Calculated properties

BAlN2 (P3m1, trigonal) by PBE → hole eff. mass (directional harmonic avg.) 0.815 mₑ
Al4P3As (Amm2, orthorhombic) by RPBE+D3 → hole eff. mass (directional harmonic avg.) 0.340 mₑ
W3MoSe8 (P-6m2, hexagonal), +1% biaxial strain in the (0001) plane by PBE+D3(BJ) → hole eff. mass (directional harmonic avg.) 0.820 mₑ, strain energy Es 2.669 meV per atom, mean in-plane normal stress in the tension-positive convention 2.215 GPa
Li2SnWO6 (P4/m, tetragonal) by r²SCAN (remark: doubtful) → hole eff. mass (directional harmonic avg.) 1.667 mₑ
2H-tungsten diselenide, +4.5% shear strain between [1-100] and [0001] by PBE → hole eff. mass (directional harmonic avg.) 0.825 mₑ; vs observed: WSe2 (monolayer, P63/mmc): hole mass = 0.45 m_e (monolayer, temperature dependence of Shubnikov-de Haas oscillation amplitude)
HfZrTi2O8 (Amm2, orthorhombic) by r²SCAN (remark: doubtful) → hole eff. mass (directional harmonic avg.) 1.241 mₑ
argutite (germanium dioxide), at 9 GPa by PBE+SOC → hole eff. mass (directional harmonic avg.) 1.257 mₑ
NaLiY2Te4 (Cm, monoclinic) by LDA → hole eff. mass (directional harmonic avg.) 0.286 mₑ
HfGeO4 (hafnium germanate) (I-4m2, tetragonal) by AM05 → hole eff. mass (directional harmonic avg.) 3.711 mₑ, isotropic shear modulus μ (Hill approximation) 61.30 GPa, isotropic Young's modulus in the Voigt–Reuss–Hill (VRH) scheme 166.0 GPa, c11 335.6 GPa, c12 102.5 GPa, c13 141.7 GPa
ZnS (zinc sulfide) (R3m, rhombohedral), +1.5% shear strain between [11-20] and [0001] by PBE → hole eff. mass (directional harmonic avg.) 0.421 mₑ, strain energy Es 0.399 meV per atom, shearing stress 0.423 GPa; vs observed: unstrained ZnS (wurtzite, P63mc): hole mass = 0.6 m_e
Au3AsS3 (R3c, rhombohedral) by PBEsol → hole eff. mass (directional harmonic avg.) 0.762 mₑ, isotropic shear modulus μ (Hill approximation) 11.45 GPa, isotropic Young's modulus in the Voigt–Reuss–Hill (VRH) scheme 31.06 GPa, c11 48.51 GPa, c12 24.41 GPa
Sc2In2GaN5 (R3m, rhombohedral), +2% uniaxial strain along [0001] by r²SCAN → hole eff. mass (directional harmonic avg.) 0.474 mₑ
BaZrO3 (barium zirconate) (I4/mcm, tetragonal), on the lattice of SrZrO3 by PBEsol → hole eff. mass (directional harmonic avg.) 2.264 mₑ
Y4AsO4Cl (P2/m, monoclinic), -1% uniaxial strain along [010] by LDA → hole eff. mass (directional harmonic avg.) 0.623 mₑ, strain energy Es 0.797 meV per atom, axial stress under uniaxial loading (tensile positive) -1.584 GPa
Li2TaAsO6 (R3, rhombohedral), +1.2% biaxial strain in the (0001) plane by PBE → hole eff. mass (directional harmonic avg.) 2.450 mₑ, strain energy Es 2.338 meV per atom, mean in-plane normal stress in the tension-positive convention 3.135 GPa
PbZrO3 (lead zirconate) (I4/m, tetragonal) by PBEsol → hole eff. mass (directional harmonic avg.) 1.124 mₑ